Simulation summary

crystal; symmetry; case; experimental value; theory; remark; result
Mo₇N₈W; Cm; neutral V_Mo (site 3 of 5), 32-site supercell; -; DFT (LDA); -; density of electronic states g(E) within roughly 0.4 eV on either side of the Fermi level 0.452 states/eV per atom
cubic CaZrO3; Pm-3m; Nb substituting for Zr, 12.5% Nb; -; PW91; doubtful; "total spin moment per cell 0.332 μB; maximum atom-resolved spin moment 0.157 μB"
WMoN2; P3m1; neutral W vacancy (site 1 of 2), 32-atom cell; -; DFT (r2SCAN); -; density of electronic states g(E) within roughly 0.4 eV on either side of the Fermi level 0.330 states/eV per atom
(110) B1 lithium chloride surface; -; 10.7 Å slab; -; PBE+D3; -; VBM depth below vacuum 6.82 eV
(111) germanium-I surface; -; H-terminated 10.0 Å slab; -; DFT-PBEsol; -; conduction band minimum below the vacuum level 4.20 eV
sodium thioarsenate (Na₃AsS₄); P-42₁c; (001) surface plane, 14.4 Å slab; -; PET-OMat-S+D3(BJ) (machine-learned potential); -; surface energy γ 0.46 J/m2
Fe2SbAsS2; P21; -; -; PET-OMat-S (machine-learned potential); -; bulk modulus B 153 GPa
BaCr2As2; I4/mmm; (101) surface, 3.8 Å film; -; DFT (r2SCAN); not the ground state; "density of electronic states g(E) within roughly 0.2 eV on either side of the Fermi level 0.242 states/eV per atom; spin polarization around the Fermi energy 99.87 %; maximum atom-resolved spin moment 3.384 μB"
Ge₂S₃Se; -; P_Se in a sheet, 1 out of 6; -; DFT-PBEsol; doubtful; substitution energy 1.41 eV
Sb₄SeTe₅; P2/m; -; -; PET-OMat-S+D3(BJ) (machine-learned potential); -; min. optical phonon freq. at Γ (imag. as negative) 44.48 cm^-1
CoPt; -; thin (001)-oriented layer, thickness ≈ 9 Å, indexed as {10-10} in the underlying hexagonal cell, Fe substituted for the outermost Pt; -; PW91; -; "density of electronic states g(E) within roughly 0.2 eV on either side of the Fermi level 0.943 states/eV per atom; spin polarization around the Fermi energy -62.05 %; maximum atom-resolved spin moment 2.916 μB"
Sb₈Se₃Te₃; C2/m; -; -; DFT (LDA); -; average volume per atom 28.9 Å³ per atom
cation-ordered wurtzite N₄WZn₃; -; -; band gap 4.0 eV (powder, diffuse reflectance); HSE06@PBE; -; calculated energy gap 3.93 eV
rhombohedral BTO; R3m; -; volume 12.84 Å³/atom (diffraction); rigid-ion Morse (force field); doubtful; average volume per atom 12.8 Å³ per atom
Ca4Te3Se; Pm-3m; -; -; DFT-PBE; -; "calculated maximum bandgap in the neighbourhood of the Fermi energy 1.695 eV; calculated HOMO-LUMO energy gap ΔE_HL 1.695 eV"
(100) O₆Sr₂TiZr surface; I4/m; 8.4 Å slab; -; DFT-PBE; -; VBM depth below vacuum 6.00 eV
CuInTe2; I-42d; (110) surface, 4.5 Å film; -; DFT-PBE; -; "⟨d_NN⟩ 2.608 Å; slab thickness between the outermost nuclei 2.777 Å; minimum interatomic distance 2.532 Å"
2H-tin disulfide; -; free-standing 2D crystal, 4-layer-thick film; -; PBE+D3(BJ); -; "⟨d_NN⟩ 2.583 Å; height difference Δz between the highest and lowest atoms 20.40 Å; mean interlayer d-spacing 5.812 Å"
titanium tribromide (TiBr₃); P-1; -; -; DFT (LDA); -; net spin moment 0.25 Bohr magnetons per atom
HfSSe₃Zr; P3m1; neutral Hfᵢ, 24-atom simulation cell, +0.75% equibiaxial strain parallel to (0001); -; PBE+D3(BJ); -; maximum atomic displacement in the host lattice 2.677 Å
GaInLi₂Se₄; Pm; -; -; optB88-vdW; doubtful: it includes the strain energy of another functional's geometry; mixing enthalpy with respect to R3m LiInSe₂ and R3m LiGaSe₂ 1.306 meV/atom
PtNiGe2; Pmn21; (100) surface, 5.4 Å film; -; optB86b-vdW; -; density of electronic states g(E) within roughly 0.2 eV on either side of the Fermi level 0.540 states/eV per atom
LiSbTe₂; P-3m1; -; -; DFT-PBE; -; "hole effective mass (harmonic mean over directions) 0.276 m0; shear modulus (VRH average) 18.50 GPa; VRH Young's modulus 46.18 GPa; elastic constant C11 61.78 GPa; elastic constant C12 20.62 GPa"
F₆KMg₂Na; P4/mmm; O_F (2-fold site), 8.33% O doping; -; DFT (r2SCAN); -; "unit cell dimension a 3.940 Å; cell parameter along the c axis 7.936 Å; average distance from the dopant site to its 2 nearest neighbors 1.994 Å; atomic volume change ΔΩ/Ω_0 1.137 %"